{"compound": "Ge2Al2Se5", "space_group": "No. 164", "system": "ultrathin sheet, 1 layer", "method": "rVV10", "VBM depth below vacuum [eV]": 5.48}
{"compound": "fcc Zr", "system": "(001) surface plane, 11.2 Å film", "method": "LDA", "work function Φ [eV]": 4.18, "measured": "Zr (P63/mmc): work function = 4.05 eV (thermionic)"}
{"compound": "SnGeO4", "space_group": "No. 88", "system": "(001) surface plane, 8.2 Å film", "method": "GGA-PBE", "VBM depth below vacuum [eV]": 7.80}
{"compound": "MgIn2", "space_group": "No. 12", "system": "Va_Mg[0] center, 27-atom cell, In-rich", "method": "PET-OMAD-S (machine-learned potential)", "energy of formation [eV]": 0.34}
{"compound": "SrNbO3", "space_group": "No. 166", "method": "GGA-PBEsol", "volume [Å³ per atom]": 13.0, "measured": "SrNbO3 (Pnma): volume = 13.07 Å³/atom (diffraction)"}
{"compound": "ZrTiN2", "space_group": "R-3m", "system": "neutral Zr-on-Ti antisite, 28-atom cell, from the pure elements", "method": "MACE-MPA-0 (machine-learned potential)", "energy of formation [eV]": 0.17}
{"compound": "hexagonal NiSb", "system": "(11-20) surface plane, 5.9 Å film", "method": "r2SCAN+rVV10", "work function Φ [eV]": 4.68}
{"compound": "orthorhombic MgSiN2", "space_group": "No. 33", "system": "(100) surface plane, 10.6 Å film", "method": "HSE06@PBE", "calculated direct band gap [eV]": 3.518, "measured": "MgSiN2 (Pna21): smallest direct gap = 6.35 eV (film, optical transmittance)"}
{"compound": "Cu3Sn", "space_group": "No. 194", "system": "(0001) surface plane, 8.5 Å film", "method": "GGA-PBEsol", "E_surf [J/m²]": 1.11}
{"compound": "CdMgO2", "space_group": "No. 166", "system": "(10-10) surface plane, 4.5 Å film", "method": "r²SCAN", "EA [eV]": 4.49}
{"compound": "2H-SnS2", "space_group": "P-3m1", "system": "sheet, 2 layers", "method": "PBE+D3(BJ)", "mean nearest-neighbor separation [Å]": 2.584, "geometric thickness (center to center of the outermost atoms) [Å]": 8.787, "average interlayer spacing [Å]": 5.823}
{"compound": "SrRu2As2", "space_group": "I4/mmm", "system": "(100) surface, 4.2 Å film", "method": "GGA-PBE", "calculated electronic band gap [eV]": 0.00, "measured": "bulk SrRu2As2 (I4/mmm): band gap = 0 eV (a metal, no gap)"}
{"compound": "Pt2S2TeSe", "system": "ultrathin sheet", "method": "GGA-PBEsol", "remark": "doubtful", "EA [eV]": 5.09}
{"compound": "wurtzite GaP", "method": "GGA-PBEsol", "volume [Å³ per atom]": 20.1, "measured": "GaP (F-43m): volume = 20.24 Å³/atom (diffraction)"}
{"compound": "Cd2In3GaS8", "space_group": "No. 5", "method": "LDA", "remark": "doubtful: it includes the strain energy of another functional's geometry", "E_form [eV/atom]": -0.65}
{"compound": "rock-salt KH", "system": "(001) surface plane, 11.2 Å film", "method": "optB88-vdW", "E_surf [J/m²]": 0.25}
{"compound": "ZrMoS4", "space_group": "No. 187", "system": "Br_S center (next to 3 Mo), 1 in 16", "method": "PET-OMAD-S (machine-learned potential)", "remark": "doubtful: it includes the strain energy of another functional's geometry", "substitutional energy [eV]": 0.73}
{"compound": "MgZn3O4", "space_group": "No. 8", "method": "SevenNet-l3i5 (machine-learned potential)", "volume [Å³ per atom]": 12.4}
{"compound": "Mo", "space_group": "No. 229", "system": "(111) surface plane, 3.6 Å film", "method": "r²SCAN", "density of states within about 0.2 eV of the Fermi energy [states/eV per atom]": 1.782}
{"compound": "Pd2GeSi", "space_group": "Pmn21", "method": "GGA-PBEsol", "density of states within about 0.2 eV of the Fermi energy [states/eV per atom]": 0.266}
{"compound": "Li3Sb", "space_group": "Pm-3m", "system": "neutral Li-on-Sb antisite, 32-atom cell, Li-rich", "method": "GGA-PBEsol", "energy of formation [eV]": -1.23}
{"compound": "LaAu", "space_group": "No. 63", "system": "Y_La center, under -0.5% of biaxial strain in the (001) plane, 12.5% Y", "method": "GGA-PBEsol", "density of states within about 0.4 eV of the Fermi energy [states/eV per atom]": 0.827}
{"compound": "TaW2Si6", "space_group": "No. 12", "system": "(100) surface plane, 4.0 Å film", "method": "GGA-PBEsol", "E_surf [J/m²]": 2.34}
{"compound": "1T-Nb2CS2", "space_group": "No. 164", "system": "ultrathin sheet, 1 layer", "method": "MACE-MPA-0 (machine-learned potential)", "remark": "doubtful: it includes the strain energy of another functional's geometry", "E_form [eV/atom]": -0.89}